Computed values

Experiment gives unstrained LiNbO3 (R3c) a smallest direct gap of 4.0 eV (single crystal, 298 K, direct transition).
Task: estimate the DD-r2SCANH result for rhombohedral lithium metaniobate in R3c, No. 161 (+0.5% equibiaxial strain in (11-20)).
Answer: calculated minimum direct band gap 5.854 eV

Q: What does MS0 give for rhombohedral NaOsF<sub>6</sub> in R-3, No. 148?
A: The net spin moment is 0.38 μ_B/atom.

Task: estimate the HSE06 result for orthorhombic MgZrN<sub>2</sub> in Pnma, No. 62 (constrained to the MgTiN<sub>2</sub> lattice).
Answer: calculated E<sub>g</sub> 2.25 eV

Q: What does HSE06 give for monoclinic ordered In<sub>0.25</sub>Ga<sub>0.75</sub>Sb in Pm, No. 6?
A: The reciprocal of the direction-averaged inverse hole effective mass is 0.075 m0.

Task: estimate the HSE06 result for rhombohedral ordered Sn<sub>1.5</sub>GeSi<sub>0.5</sub>N<sub>4</sub> in R3m, No. 160.
Answer: calculated E<sub>g</sub> 2.02 eV

Q: What does r²SCAN give for tetragonal Mo<sub>3</sub>Cu<sub>2</sub> in I4/mmm, No. 139 (remark: without LO-TO splitting)?
A: The highest Γ-point phonon frequency is 243 cm-1.

Task: estimate the PBEsol result for monoclinic PtAl<sub>7</sub> in P2/m, No. 10.
Answer: N(E) within ~0.2 eV of E<sub>F</sub> 0.372 states/eV per atom

Q: What does PET-OMat-S (machine-learned potential) give for tetragonal Ba<sub>2</sub>SrIn in P4/mmm, No. 123?
A: The lowest Γ-point phonon frequency excluding acoustic modes (imaginary reported as negative) is 43.83 cm-1.

Task: estimate the PET-OMat-S (machine-learned potential) result for orthorhombic ordered K<sub>0.5</sub>Li<sub>0.5</sub>CuBr<sub>2</sub> in I222, No. 23.
Answer: cell volume per atom 29.6 Å3/atom

Task: estimate the SevenNet-0 (machine-learned potential) result for tetragonal TiIrRhSn in I-4m2, No. 119.
Answer: ΔH<sub>f</sub> -0.66 eV atom⁻¹

Task: estimate the r²SCAN result for trigonal MgAs<sub>2</sub>O<sub>6</sub> in P-31m, No. 162.
Answer: Hill shear modulus 92.92 GPa, isotropic Young's modulus in the Voigt–Reuss–Hill (VRH) scheme 232.5 GPa, C11 390.5 GPa, C12 147.0 GPa and C13 58.46 GPa

Task: estimate the MGGAC result for CdPb3TeSSe2 in Amm2.
Answer: calculated E<sub>g</sub> 0.00 eV

Q: What does PET-MAD-S 1.6+D3(BJ) (machine-learned potential) give for orthorhombic Fr<sub>2</sub>CuAgTiS<sub>4</sub> in C222, No. 21 (-2% [010] uniaxial strain)?
A: The cell volume per atom is 26.8 Å3/atom.

Q: What does MACE-MPA-0 (machine-learned potential) give for WPd6Zn in P4/mmm?
A: The lowest Γ-point phonon frequency excluding acoustic modes (imaginary reported as negative) is 95.92 cm-1.

Task: estimate the vdW-DF3-opt2 result for trigonal ordered Hf<sub>0.5</sub>Ti<sub>0.5</sub>SeTe in P3m1, No. 156.
Answer: cell volume per atom 26.0 Å3/atom

Task: estimate the HSE06 result for tetragonal BaMn<sub>2</sub>NAs in I4mm, No. 107 (remark: doubtful: it relaxed to a cell whose proportions differ from the given one's by over 8%).
Answer: C11 94.81 GPa, C12 -9.70 GPa, C13 6.21 GPa, C33 44.08 GPa, C44 -18.32 GPa and largest local spin magnetic moment μ<sub>spin</sub> 4.178 μB

Q: What does SevenNet-0 (machine-learned potential) give for orthorhombic LuCuOS in Cmme, No. 67?
A: The lowest Γ-point phonon frequency excluding acoustic modes (imaginary reported as negative) is 26.43 cm-1.

Q: What does EV93 give for tetragonal PrRhSi in P4/nmm, No. 129?
A: The net spin moment is 0.86 μ_B/atom.

Task: estimate the LDA result for La2SeSHF in P3m1 (1 + 1 superlattice).
Answer: average ε<sub>∞</sub> 6.986, directionally averaged long-wavelength refractive index 2.643 and optical anisotropy Δn (n<sub>e</sub> − n<sub>o</sub>) -0.003

Q: What does PBEsol give for Ra2YMoO6 in Fm-3m (+0.75% biaxial strain in the (001) plane)?
A: The N(E) within ~0.2 eV of E<sub>F</sub> is 0.355 states/eV per atom, the elastic strain energy is 1.666 meV per atom and the mean in-plane stress (negative in compression) is 2.314 GPa.

Task: estimate the PBEsol result for Ir2InGa in P4/mmm.
Answer: ΔH<sub>f</sub> -0.24 eV atom⁻¹

Task: estimate the r²SCAN result for tetragonal Be<sub>2</sub>CuAlTe<sub>4</sub> in I-42m, No. 121.
Answer: lowest Γ-point phonon frequency excluding acoustic modes (imaginary reported as negative) 79.72 cm-1, average ε<sub>∞</sub> 7.648, directionally averaged long-wavelength refractive index 2.765 and optical anisotropy Δn (n<sub>e</sub> − n<sub>o</sub>) 0.006

Task: estimate the rMS-RPBEl result for tetragonal Ba<sub>10</sub>CaLa in I4/mmm, No. 139.
Answer: cell volume per atom 62.7 Å3/atom

Measurements on B6P (R-3m) find a band gap of 3.35 eV.
Q: What does PBEsol give for rhombohedral boron subphosphide in R-3m, No. 166?
A: The calculated E<sub>g</sub> is 2.39 eV.

Q: What does TASK give for monoclinic ordered Cs<sub>0.5</sub>K<sub>0.5</sub>CdAs<sub>0.25</sub>P<sub>0.75</sub> in Cm, No. 8?
A: The calculated E<sub>g</sub> is 1.23 eV.

Q: What does PET-MAD-S 1.6 (machine-learned potential) give for V2Ga in I4/mmm?
A: The lowest Γ-point phonon frequency excluding acoustic modes (imaginary reported as negative) is 216.7 cm-1.

Q: What does r2SCAN+rVV10 give for rhombohedral Zr<sub>2</sub>V<sub>3</sub>Mn in R-3m, No. 166?
A: The N(E) within ~0.2 eV of E<sub>F</sub> is 1.062 states/eV per atom.

Q: What does HSE06 give for rhombohedral Na<sub>3</sub>TeO<sub>3</sub>F<sub>3</sub> in R3, No. 146 (at 6 GPa)?
A: The calculated E<sub>g</sub> is 4.97 eV.

Q: What does AM05 give for orthorhombic BaSr<sub>3</sub>ZnAu in Pmm2, No. 25 (remark: doubtful: it includes the strain energy of another functional's geometry)?
A: The mixing enthalpy with respect to P4/mmm Sr<sub>4</sub>ZnAu and P4/mmm Ba<sub>4</sub>ZnAu is -0.372 meV per atom.

Q: What does r²SCAN give for hexagonal IrCu<sub>3</sub> in P6<sub>3</sub>/mmc, No. 194?
A: The cell volume per atom is 12.3 Å3/atom.

Q: What does LDA give for hexagonal WNi<sub>2</sub> in P6/mmm, No. 191?
A: The N(E) within ~0.2 eV of E<sub>F</sub> is 0.740 states/eV per atom and the mean magnitude of the group velocity on the Fermi surface is 4.472 10⁵ m/s.

Q: What does r2SCAN50 give for orthorhombic Cs<sub>2</sub>Ni<sub>3</sub>Se<sub>4</sub> in Fmmm, No. 69?
A: The calculated minimum direct band gap is 5.662 eV.